Computed values

Ba2P7I [P21/m] | r2SCAN+rVV10 | average volume per atom: 28.6 Å³/atom
Cd2EuP2 [P-3m1] | DFT (r2SCAN) | Wulff shape elongation: 1 | flatness of the crystal's equilibrium form: 1.1 | area fraction of the dominant facet family in the Wulff shape: 82 % | weighted surface energy of the Wulff shape: 0.55 J/m2 | formation energy at a particle size of 5 nm: -0.645 eV atom⁻¹ | Wulff shape sphericity Ψ: 0.84
Al3Ba [Pmmm] | DFT (r2SCAN) | formation energy from the elements: -0.25 eV atom⁻¹
Nb2Ti3Ge3 [Cm] | DFT (r2SCAN) | average volume per atom: 16.4 Å³/atom
CuTiGe2 [P4/nmm] | DFT (r2SCAN) | calculated density: 7.17 g cm⁻³ | signed distance to the hull of all other phases (positive above): 22 meV per atom | cohesive energy: 4.42 eV atom⁻¹ | electronic density of states at the Fermi level N(EF): 0.49 per eV per atom
crystal of SnO grown at anion share 1 and a temperature of 540 °C, with lithium doping of 10^19.15 per cm³ | HSE (33% exact exchange) | acceptor transition level relative to the VBM: 0.0606 eV
Cs2SiTe3 [C2/m] | hybrid DFT (HSE06) | calculated band-gap energy: 1.84 eV
FeLaNaH6 [F-43m] | DFT (r2SCAN) | formation energy from the elements: -0.50 eV atom⁻¹
HfO2: monoclinic HfO2 with 1 O and 2 Ta added, and 2 Hf removed, in charge state +1, structure 596c63 | Our DFT code (PBEsol) | energy relative to the starting structure: -2.20 eV
GaAs, doped with 10^18.85 cm⁻³ Be, grown at 750 °C with anion share 0.45 | VASP (PBEsol) | log₁₀(p/cm⁻³): 18.85 | log10 of the compensating charge concentration in cm⁻³: 12.97 | log10 of the solid solubility limit in atoms/cm³: 20.59 | supersaturation Δμ: -0.767 eV
otavite (CdCO3) [R-3c] | DFT (r2SCAN) | calculated density: 4.98 g cm⁻³ | signed distance to the hull of all other phases (positive above): -186 meV per atom | cohesive energy: 4.95 eV atom⁻¹ [measured: density 5.024 g/cm³ (otavite, from X-ray cell)]
Ni2DyGe2 (103) surface [I4/mmm] | RPBE (remark: on (103), nearest to Ge and Ni) | RPBE activation energy for N2* dissociation: 2.55 eV | RPBE activation energy for N2 dissociation from the gas phase: 2.36 eV | RPBE transition-state energy for N2 dissociation: 2.36 eV
Ge, doped with 10^19.95 cm⁻³ Al, grown at 700 °C | HSE (25% exact exchange in Si, 33% in Ge) | acceptor transition level relative to the VBM: 0.00736 eV
GaCuLa2Si [C2/m] | DFT (r2SCAN) | largest site-resolved magnetic moment: 0.12 Bohr magnetons | saturation magnetization: 0.04 T | spin polarization ratio at the Fermi energy (absolute value): 20 %
ThGeSe (001) surface [P4/nmm] | r2SCAN+rVV10 | E_surf: 0.57 J/m2
Pt14Li7Cs2 (0001) surface [P-6] | DFT (r2SCAN) | E_surf: 0.25 J/m2
LuCsO2 [P21/m], temperature: 300, carriers: holes, doping: 19 | AMSET in r2SCAN | thermoelectric power from AMSET for 10¹⁹ holes/cm³ at 300 K: 438 uV/K
AuPbSe3 [I4/mcm] | r2SCAN+rVV10 | magnetic moment: 0.00 μ_B/atom
TON-SiO2 (2 –CF2– linkers) | Our DFT code (PBE-D4) | elastic modulus under isotropic strain: 28.9 GPa | n: 1.462 | ε(0): 3.69
RhOF [Pna21] | DFT (r2SCAN) | average volume per atom: 11.1 Å³/atom
La2ON (001) surface [I41/amd] | DFT (r2SCAN) | E_surf: 0.87 J/m2
Cu with 0.15% Zr, 150 nm grains and Σ5(310) boundaries | Our DFT code (PBE) with saddles | solute remaining in the grains: 0.073 at% | segregation energy E_seg: -1.63 eV | log10 TTF (hours): 6.39
CN|Si1Ge1Si1|H with 20×10¹² holes per cm² | Our DFT code (LDA, charged gate) | bandgap Stark shift: -8 meV
Ni2Th2La [Cmmm] | r2SCAN+rVV10 | average volume per atom: 24.5 Å³/atom
CsCl-type GaNi (110) surface, NSP calculation | DFT (r2SCAN) | E_surf: 1.22 J/m2
LuLa4 [I4/m] | r2SCAN+rVV10 | formation energy from the elements: 0.04 eV atom⁻¹
Pb2Rh2Ba (103) surface [I4/mmm] | DFT (PBE) | E_surf: 0.51 J/m2
matlockite-type BaIF [P4/nmm] | rev-vdW-DF2 | average volume per atom: 28.5 Å³/atom [measured: volume 28.74 Å³/atom (diffraction)]
H2N–Si–O–Si(NH)–F dimer under −1% strain | VASP (PBE, half hole) | ΔBE(Si 2p, left atom): 1.52 eV | Si 2p chemical shift for the right-hand atom: 2.13 eV
K2VO6P [Cc] | DFT (r2SCAN) | calculated density: 2.56 g cm⁻³ | signed distance to the hull of all other phases (positive above): 17 meV per atom | cohesive energy: 5.18 eV atom⁻¹
NpGa2Si [Cmcm] | DFT (r2SCAN) | average volume per atom: 18.8 Å³/atom
Cu2Be [I4/mcm] | DFT (PBE) | formation energy from the elements: -0.05 eV atom⁻¹